DFT results

At the PBEsol level, a (10-10) slab of TlCoCl3 (P63/mmc) (film thickness 5.9 Å) shows a vacuum work function of 5.10 eV.

When Mn3N2 (I4/mmm) is measured, the ordered moment is 3.4 μB (for Mn, 11 K, neutron powder diffraction). According to AM05, Mn3N2 (R-3c) has a density of states N(E) averaged over approximately E_F ± 0.2 eV of 0.945 states/eV per atom, a spin polarization near the Fermi level of -28.97 % and a maximum atom-resolved spin moment of 1.923 μ_B.

According to r²SCAN+SOC, As_S (site 3 of 3) in ordered PbS0.75Se0.25 (Cmmm) (1/12 substitution) has a substitutional energy of 1.60 eV.

According to OFR2, V_In^{0} (site 2 of 5) in ordered InAs0.2Sb0.8 (Cm) (30-atom supercell, elemental reference states) (remark: doubtful: it includes the strain energy of another functional's geometry) has a formation enthalpy of 2.77 eV.

According to SevenNet-0 (machine-learned potential), Sc2Zr2O7 (C2/m) has a wavenumber of the lowest-lying optical phonon at the Brillouin zone centre (negative if imaginary) of 33.77 cm⁻¹.

At the PET-OMat-S (machine-learned potential) level, As_Ni in ZrNi2Si2 (I4/mmm) (1/10 substitution) shows a substitutional energy of 2.67 eV.

At the HSE06 level, a (100) slab of Ag8Al (I4/mmm) (film thickness 8.5 Å) shows a calculated band gap of 0.00 eV.

According to PBEsol, Br_Se in a sheet of Zr2VSe6 (1/24 substitution) has a cell parameter a of 6.250 Å, a thickness d from the bottommost to the topmost atom of 3.230 Å, an avg. dopant–NN distance (3 neighbors) of 2.776 Å and an areal strain based on area per atom of 0.673 %.